formula & space group & case & experiment & functional & remark & calculated minimum vertical band gap [eV] \\
\hline
rhombohedral Na3SbSeS3 & R3m & -1.5% biaxial strain in the (0001) plane & - & HSE06@PBE & - & 2.811 \\
tetragonal cesium rubidium tin chloride (CsRbSn2Cl6) & P4/mmm & - & - & HSE06@PBE & - & 1.038 \\
trigonal GeBiSb3Te7 & P3m1 & - & - & GW (G0W0 from PBE) & doubtful: the step to a band edge, which was taken from another method's bands, may not hold here & 0.316 \\
Mg6CdZnO8 & P2/m & - & - & HSE06@PBE & - & 4.410 \\
hexagonal cesium mercury bromide (CsHgBr3) & P63/mmc & - & CsHgBr3 (trigonal noncentrosymmetric, P32): band gap = 3.0 eV (powder, UV-vis diffuse reflectance) & HSE06 & - & 2.562 \\
orthorhombic barium strontium zirconium oxide (BaSrZr2O6) & Amm2 & +2% biaxial strain in the (001) plane & - & AM05 & - & 3.224 \\
rhombohedral MgCdGeSiO6 & R3 & - & - & PBE0@PBE & - & 5.813 \\
tetragonal K2Na2OBr2 & I4/mmm & - & - & r2SCAN+D4 & - & 1.619 \\
trigonal cadmium mercury zinc telluride (Cd3HgZn2Te6) & P3m1 & at 4.5 GPa & - & HSE06@PBE & - & 1.275 \\
hexagonal indium aluminum oxide (InAlO3) & P63/mmc & at 9 GPa & - & PBE+D2 & - & 2.816 \\
Ruddlesden–Popper Ba3Zr2O7 & - & +4.5% shear strain between [110] and [001] & - & PBE & - & 3.254 \\
trigonal CdZnSSe & P3m1 & -0.75% biaxial strain in the (0001) plane & Cd0.5Zn0.5S0.5Se0.5 (wurtzite, P63mc): band gap = 2.45 eV (film, 300 K, optical transmission) & TASK & - & 2.255 \\